Calculated properties

When a nanosheet of carbon (biaxial in-plane strain ε = +3%) is calculated with GFN1-xTB (tight binding), the calculated VBM–CBM gap is 0.00 eV. We ran SevenNet-0 (machine-learned potential) on orthorhombic Ba2TiPbO6 (No. 38) (remark: without LO-TO splitting) and found that its maximum zone-center phonon frequency (no LO-TO splitting) is 644 cm-1. We ran rev-vdW-DF2 on monoclinic Hf6TaNbC8 (No. 12) ((001) plane strained biaxially by -1.5%) and found that its DOS within ~0.4 eV of E_F is 0.219 states/eV per atom. When SnPtS3Se (P3m1) is calculated with HSE06@PBE, the calculated minimum direct band gap is 1.903 eV. We ran DFT (PBEsol) on tetragonal Ca3Cu2FeO6 (No. 123) and found that its formation energy per atom is -1.94 eV per atom. We ran CHGNet 0.3.0 (machine-learned potential) on GeHf2O6 (C222) and found that its volume per atom is 21.9 Å³/atom. When wurtzite zinc sulfide (No. 186) ((11-20) plane strained biaxially by -1.2%) is calculated with revPBE (remark: doubtful), the average in-plane stress (σ_xx + σ_yy)/2 (tensile > 0) is -1.414 GPa. We ran DFT (r2SCAN) on L10 AuCu (+1% biaxial strain parallel to (001), zero out-of-plane strain) and found that its lowest ω_opt(Γ) (< 0 if imaginary) is 130.3 cm-1. We ran DFT (PBEsol) on orthorhombic InGa2BSb4 (No. 25) and found that its formation energy per atom is 0.15 eV per atom. We ran r²SCAN+rVV10 on cubic MoCl6 (No. 229) (remark: doubtful) and found that its hole conductivity effective mass (directional harmonic mean) is 3.194 m0. We ran DFT (PBEsol) on PtCu (P4/mmm) (at 12 GPa) and found that its volume per atom is 12.7 Å³/atom. We ran r²SCAN+rVV10 on hexagonal boron phosphide (No. 187) (remark: doubtful: it includes the strain energy of another functional's geometry) and found that its relative energy vs. the sphalerite-type polymorph is 1461 meV per atom. We ran Tersoff (force field) on hexagonal-diamond germanium (under uniaxial strain of -1% in the [11-20] direction) and found that its volume per atom is 22.5 Å³/atom. Measurements on unstrained Ge (Fd-3m) find a volume of 22.64 Å³/atom (298 K, diffraction). We ran RPBE on zinc-blende SnGe (under uniaxial strain of -1% in the [111] direction) and found that its DOS within ~0.2 eV of E_F is 0.044 states/eV per atom. When TiVO4 (Cmmm) (+3% uniaxial strain along [001]) is calculated with PET-OMat-S (machine-learned potential), the total energy per atom referenced to zero strain is 7.291 meV per atom and the axial stress under uniaxial loading (tensile positive) is 7.472 GPa. We ran DFT (PBEsol) on PtS (P42/mmc) and found that its calculated minimum direct band gap is 0.523 eV. In the lab, it shows a band gap of 1.4 eV (powder, diffuse reflectance).